First-principles data

GdIn$_{10}$GaGe$_6$Te$_{36}$ (#1) / r2SCAN+rVV10 / bulk modulus K: 15 GPa
In$_2$CdS$_4$ (Imma, no. 74) / r²SCAN / bulk modulus K: 75 GPa; vs observed: In2CdS4 (Fd-3m): bulk modulus 78 GPa (powder, high-pressure X-ray diffraction)